MgCd2SeTe2 (Cm), (010) surface, 4.5 Å film by HSE06@PBE -> ionization potential 6.2 eV
zinc-blende indium nitride, (110) slab, film thickness 10.7 Å by PET-OMat-S (machine-learned potential) -> specific surface energy 1.3 J/m2
NaSbO2 (C2/c), neutral O vacancy, 32-atom cell by HSE06@PBE -> calculated widest DOS gap near the Fermi level EF 1.368 eV, calculated gap between the highest occupied and lowest unoccupied levels 1.368 eV
GaAl2BN4 (Aem2), N_i^0, simulation box of 32 atoms by PBEsol+D3 -> total spin moment ms of the cell 1 Bohr magnetons, maximum site-projected spin moment 0.249 Bohr magnetons
gallium antimonide (GaSb) (P3m1), Sb_i^0, in the gallium-rich limit, using a cell of 36 atoms by DFT-PBEsol (remark: doubtful: it includes the strain energy of another functional's geometry) -> ΔEf 2.4 eV
TaNb2N3 (Cm), (010) slab, film thickness 4.4 Å by DFT-PBE -> E_vac − EF 4.0 eV
TaMoGe2Si2, (100) film, thickness ≈ 8 Å, indices referred to the ordered cell, Ti substituted for the outermost Ge by DFT-PBE -> E_vac − EF 3.4 eV
Pt2GeSi (Pmc21), (010) surface, 18.0 Å film by DFT-PBE (remark: doubtful: it includes the strain energy of another functional's geometry) -> specific surface energy 1.6 J/m2
InGa2P3 (Imm2), (010) slab, film thickness 11.8 Å by DFT-PBE (remark: doubtful: it includes the strain energy of another functional's geometry) -> specific surface energy 0.7 J/m2
CoCu2S4 (Imma) by DFT-PBEsol -> calculated energy band gap 0.0 eV
Nb2Se3SBr4 (Cm) by PBE+D3(BJ) -> D_calc 5.199 g/cm³, mean nearest-neighbour (NN) spacing 2.491 Å, lattice constant a 6.594 Å, lattice parameter b 11.61 Å, c 6.908 Å, β (conventional cell) 110.7 deg
Cs2SnI6 (Fm-3m), (111) surface, 7.0 Å film by DFT (LDA) -> conduction band minimum below the vacuum level 5.6 eV
ZrSnS4 (P2/m), sheet, number of layers: 2 by B3LYP -> calculated energy band gap 1.4 eV
rock-salt LaSe (Fm-3m), (110) surface, 8.5 Å film by DFT-PBEsol -> specific surface energy 1.0 J/m2
Ge3Si3N8 (Cc), S_N (site 4 of 8), 1 of 16 replaced by DFT-PBE -> calculated widest DOS gap near the Fermi level EF 1.965 eV, calculated gap between the highest occupied and lowest unoccupied levels 0.000 eV
SnCdTe2 (R-3m), (11-20) slab, film thickness 4.3 Å by DFT-PBE (remark: doubtful: it includes the strain energy of another functional's geometry) -> specific surface energy 0.1 J/m2
HfZrS2Se2 (Cm), sheet, 1-layer by PBE+D3(BJ) -> E_f -1.4 eV per atom
wurtzite magnesium telluride (P63mc), V_Te^0, simulation box of 36 atoms by HSE06@PBE -> calculated widest DOS gap near the Fermi level EF 2.125 eV, calculated gap between the highest occupied and lowest unoccupied levels 2.125 eV; vs measured: undoped MgTe (β, wurtzite, P63mc): band gap = 3.49 eV (direct)
MoGe2 (Pnma), (010) surface, 7.0 Å film by DFT-PBEsol -> calculated energy band gap 0.0 eV; vs measured: bulk MoGe2 (phase not stated): band gap = 0 eV (metallic, no gap)
A15 niobium-germanium (Pm-3n), Bi_Ge, x_Bi = 25% by RPBE (remark: doubtful) -> electronic density of states near the Fermi level (within about 0.4 eV) 0.901 states/eV per atom
SnSi3C2Ge2 (Pm) by RPBE -> electronic density of states near the Fermi level (within about 0.4 eV) 0.191 states/eV per atom
Ba2LaSbO6 (C2/m), (010) surface, 6.1 Å film by PBE+D3(BJ) -> specific surface energy 1.4 J/m2
HZO (HfZrO4) (Pmmn), (100) slab, film thickness 7.1 Å by DFT-PBEsol -> specific surface energy 1.1 J/m2
MnPtSeS3, sheet by HSEsol -> maximum site-projected spin moment 3.505 Bohr magnetons
ditantalum nitride (Ta2N) (P-3m1), (10-10) slab, film thickness 5.4 Å by DFT (r2SCAN) (remark: doubtful: it includes the strain energy of another functional's geometry) -> specific surface energy 3.2 J/m2
beryllium selenide (BeSe) (P63mc), at a (0001) biaxial strain of -3% by DFT-PBEsol -> calculated widest DOS gap near the Fermi level EF 2.631 eV, calculated gap between the highest occupied and lowest unoccupied levels 2.631 eV; vs measured: unstrained BeSe (F-43m): band gap = 4.2 eV
CuPt-ordered GaAlAs2 (R3m), (11-20) surface, 12.1 Å film by MS2 -> conduction band minimum below the vacuum level 4.2 eV
Fe2CoPd (P4/mmm) by WC -> net magnetic moment μ 1.9 μ_B/atom
beta-Sn (I41/amd), (110) surface, 6.3 Å film by DFT-PBE (remark: doubtful) -> electronic density of states near the Fermi level (within about 0.2 eV) 0.966 states/eV per atom
bromargyrite (silver bromide) by DFT-PBE -> average volume per atom 25 A^3/atom; vs measured: volume = 24.04 Å³/atom (diffraction)
NbSi2C3 (P3m1), C_Si^0 (site 1 of 2), 24-atom supercell, elemental reference states by SCAN (remark: doubtful: it includes the strain energy of another functional's geometry) -> ΔEf 4.0 eV
CdI2-type hafnium disulfide, sheet, 1-layer by DFT (r2SCAN) -> conduction band minimum below the vacuum level 5.1 eV